{"formula": "rhombohedral CdCaLi4Ge2", "sg": "No. 166", "case": "-2% biaxial strain parallel to (0001)", "xc": "GGA-PBE", "strain normal to the (0001) plane [%]": 2.087}
{"formula": "MnZnO2", "sg": "P3m1", "case": "spins alternating (10-10) planes", "xc": "PBE+U", "remark": "doubtful: it includes the strain energy of another functional's geometry", "energy relative to the ferromagnetic start [meV per Mn atom]": -8.88}
{"formula": "orthorhombic Ge3HfO8", "sg": "No. 71", "xc": "GLLB-SC", "computed band gap [eV]": 3.6}
{"formula": "rhombohedral Al2Zr5C3", "sg": "No. 166", "xc": "GGA-PBEsol", "computed band gap [eV]": 0.0}
{"formula": "Mn5FeSn2", "sg": "Amm2", "xc": "r²SCAN+rVV10", "net moment [μB/atom]": 2.7}
{"formula": "monoclinic Ti4CN3", "sg": "No. 12", "case": "biaxially strained by +2% in the (010) plane, cell otherwise fixed", "xc": "GGA-PBE", "mean distance to the nearest neighbour [Å]": 2.148, "shortest distance from Ti to its first shell of neighbours [Å]": 2.145, "longest distance from Ti to its first shell of neighbours [Å]": 2.206}
{"formula": "K2ZnH2Br2", "sg": "P4/mmm", "xc": "MACE-MPA-0+D3(BJ) (machine-learned potential)", "volume [Å³/atom]": 23}
{"formula": "antiperovskite GaCr3N", "xc": "DFT-LDA", "volume [Å³/atom]": 11}
{"formula": "trigonal Lu2O2S", "sg": "No. 164", "xc": "GGA-PBE", "remark": "doubtful", "mean electron mass [m_e]": 0.45}
{"formula": "SnSi5C6", "sg": "Cm", "case": "+2.4% biaxial strain in the (001) plane", "xc": "GGA-PBE", "mean electron mass [m_e]": 0.44}
{"formula": "C", "case": "isolated sheet, under an in-plane biaxial strain of +2.4%", "xc": "CHGNet 0.3.0 (machine-learned potential)", "lowest optical phonon at the zone centre (negative if imaginary) [cm⁻¹]": 516.0}
{"formula": "RuNi", "sg": "R-3m", "xc": "GGA-PBEsol", "density [g/cm³]": 11.03, "mean distance to the nearest neighbour [Å]": 2.556, "lattice constant a [Å]": 2.588, "lattice constant c [Å]": 12.44, "mean distance from the Ru site to its 12 nearest neighbours [Å]": 2.572}
{"formula": "rhombohedral ordered Sn0.2Si0.8C", "sg": "No. 160", "case": "pressurized to 6 GPa", "xc": "GGA-PBE", "remark": "without LO-TO splitting", "top optical phonon [cm-1]": 939}
{"formula": "WPdGe", "sg": "P-62m", "xc": "SevenNet-0 (machine-learned potential)", "remark": "without LO-TO splitting", "top optical phonon [cm-1]": 273}
{"formula": "cubic TiO2", "sg": "No. 227", "xc": "WC", "volume [Å³/atom]": 24, "observed": "TiO2 (P42/mnm): volume = 10.39 Å³/atom (300 K, diffraction)"}
{"formula": "SbVC2", "case": "isolated sheet, under an in-plane biaxial strain of +2.4%", "xc": "PET-MAD-S 1.6 (machine-learned potential)", "lowest optical phonon at the zone centre (negative if imaginary) [cm⁻¹]": 106.6}
{"formula": "spinel In2CdO4", "case": "biaxially strained by +2.4% in the (001) plane, cell otherwise fixed", "xc": "PET-MAD-S 1.6 (machine-learned potential)", "energy relative to the unstrained cell [meV/atom]": 14.51, "mean in-plane stress, positive in tension [GPa]": 6.643}
{"formula": "trigonal ordered Sn0.125Si0.375Ge0.5", "sg": "No. 156", "xc": "GFN1-xTB (tight binding)", "density of states within about 0.2 eV of the Fermi level [states/eV per atom]": 0.071}
{"formula": "tetragonal PbGeSi14", "sg": "No. 111", "case": "+1.6% uniaxial strain parallel to [001]", "xc": "GGA-PBE", "lattice constant a [Å]": 5.554, "lattice constant c [Å]": 11.33, "density [g/cm³]": 3.196, "mean distance to the nearest neighbour [Å]": 2.406, "shortest distance from Si to its first shell of neighbours [Å]": 2.384, "longest distance from Si to its first shell of neighbours [Å]": 2.603}
{"formula": "Y2MnAlO6", "sg": "P4/mmm", "xc": "PET-OMat-S (machine-learned potential)", "volume [Å³/atom]": 11}
{"formula": "cubic CdNi2Ru", "sg": "No. 225", "xc": "MS2", "net moment [μB/atom]": 0.6}
{"formula": "BiAs3Se2Te4", "case": "isolated sheet", "xc": "GGA-PBE", "lowest optical phonon at the zone centre (negative if imaginary) [cm⁻¹]": 32.80}
{"formula": "W2S3Se", "case": "sheet", "xc": "r2SCAN meta-GGA", "computed smallest direct gap [eV]": 1.980}
{"formula": "TiNbGe2", "sg": "Amm2", "case": "-0.75% biaxial strain in the (100) plane", "xc": "GGA-PBEsol", "density of states at the Fermi level [states/eV per atom]": 0.428, "mean Fermi velocity [10⁵ m/s]": 5.923, "energy relative to the unstrained cell [meV/atom]": 1.447, "mean in-plane stress, positive in tension [GPa]": -1.831}
{"formula": "YAlN2", "sg": "P4/mmm", "xc": "GGA-PBEsol", "mean electron mass [m_e]": 0.09}
{"formula": "wurtzite InN", "sg": "P63mc", "case": "-2% biaxial strain in the (10-10) plane", "xc": "PET-OMat-S (machine-learned potential)", "volume [Å³/atom]": 16, "observed": "unstrained InN (P63mc): volume = 15.39 Å³/atom (diffraction)"}
{"formula": "TaSTe", "sg": "R3m", "xc": "r²SCAN+D3(BJ)", "energy of formation [eV/atom]": -0.8}
{"formula": "C15 Pd2Ca", "xc": "PET-MAD-S 1.6 (machine-learned potential)", "volume [Å³/atom]": 19}
{"formula": "orthorhombic AlAuPt10P2", "sg": "No. 47", "xc": "GGA-PBE", "longest distance from Au to its first shell of neighbours [Å]": 2.898}
{"formula": "SnTaSe4", "case": "isolated sheet, under an in-plane biaxial strain of -1%", "xc": "GGA-PBE", "density of states within about 0.2 eV of the Fermi level [states/eV per atom]": 0.433, "energy relative to the unstrained cell [meV/atom]": 1.627, "mean in-plane stress, positive in tension [N/m]": -0.700}
{"formula": "alpha-BeBr2", "xc": "PBE+D3(BJ)", "lowest optical phonon at the zone centre (negative if imaginary) [cm⁻¹]": 49.06}
{"formula": "monoclinic ordered Sn0.5Si0.5O2", "sg": "No. 15", "xc": "MACE-MPA-0+D3(BJ) (machine-learned potential)", "lowest optical phonon at the zone centre (negative if imaginary) [cm⁻¹]": -141.1}